1. coesite (SiO$_{2}$), under biaxial strain of -4.5% in the (001) plane: MACE-MPA-0 (machine-learned potential) (remark: without LO-TO splitting) highest-frequency Γ mode without LO–TO splitting 1292 1/cm [observed: unstrained SiO2 (rutile (stishovite), P42/mnm): highest zone-centre phonon 967 cm⁻¹ (Raman scattering)]
2. niobium tungsten selenide (NbWSe$_{4}$) (space group P$\bar{6}$m2): PBE+D3(BJ) density ρ 8.039 g cm⁻³, average nearest-neighbour interatomic distance 2.562 Å, a-axis lattice constant 3.345 Å, c 12.63 Å, ⟨d⟩ from the Nb site to its 6 NNs 2.577 Å
3. copper indium gallium oxide (Cu$_{2}$InGaO$_{4}$) (space group C2/m), +2% [001] uniaxial strain: DFT (r2SCAN) volume 12.4 Å³ per atom
4. Pb2CdSe3 (space group P-3m1): DFT (r2SCAN) elastic tensor component C$_{33}$ 83.31 GPa, elastic tensor component C$_{44}$ 28.36 GPa, Poisson's ratio (Hill) 0.323, longitudinal wave velocity of the polycrystalline aggregate 3.363 km s⁻¹, polycrystalline transverse sound velocity 1.721 km s⁻¹, Debye temperature from elastic constants 190.9 K
5. CrNb$_{2}$CN$_{2}$ (space group Immm), under biaxial strain of +1.2% in the (001) plane: DFT-PBEsol volume 10.2 Å³ per atom
6. wolframite-type MgWO$_{4}$ (space group P2/c), under biaxial strain of +1.6% in the (100) plane: AM05 (remark: doubtful: the differences between the cells may be largely numerical noise or rounding) CBM effective mass 2.28 m_0
7. molybdenum telluride (MoTe$_{2}$), 2D sheet, both in-plane lattice constants changed by +2.4%: HSE06@PBE ionisation energy 5.06 eV
8. hafnium niobium nitride (HfNb$_{4}$N$_{5}$) (space group I4/mmm), under 6 GPa: DFT-PBE volume change -1.978 %
9. Nb$_{2}$CN (space group P$\bar{3}$m1), under biaxial strain of +1% in the (0001) plane: DFT-PBE density of states within about 0.2 eV of the Fermi energy 0.444 states/eV per atom
10. Ni-Al compound NiAl$_{2}$ (space group I4/mmm): DFT-PBEsol density of states within about 0.2 eV of the Fermi energy 0.268 states/eV per atom, mean Fermi velocity ⟨v$_{F}$⟩ 7.866 10⁵ m/s
11. TiSi$_{3}$O$_{8}$ (space group C2/m): DFT (r2SCAN) (remark: doubtful: it includes the strain energy of another functional's geometry) formation enthalpy -2.95 eV per atom
12. Ba2YTaO6 (space group P4/mmm), -2% uniaxial strain along [110]: DFT-PBEsol (remark: doubtful) reciprocal of the direction-averaged inverse hole effective mass 0.702 m_0
13. wurtzite ZnS (space group P6$_{3}$mc), +2.25% [0001] uniaxial strain: PET-OMat-S+D3(BJ) (machine-learned potential) (remark: without LO-TO splitting) highest-frequency Γ mode without LO–TO splitting 326 1/cm [observed: unstrained ZnS (F-43m): highest zone-centre phonon 278 cm⁻¹ (at 16 K, by Raman scattering)]
14. calcium manganese fluoride (CaMn$_{2}$F$_{8}$) (space group I422): PBE+U volume 14.3 Å³ per atom
15. W$_{2}$Ti$_{2}$Si$_{3}$Ge (space group Pmm2), under biaxial strain of -2% in the (010) plane: revPBE density of states within about 0.2 eV of the Fermi energy 0.380 states/eV per atom, strain energy per atom 10.08 meV per atom, mean in-plane stress σ$_{∥}$ (positive = tensile) -5.670 GPa
16. Ir-Ni-Cu compound IrNiCu$_{2}$ (space group Cm): DFT-PBEsol ⟨d⟩ from the Ir site to its 12 NNs 2.568 Å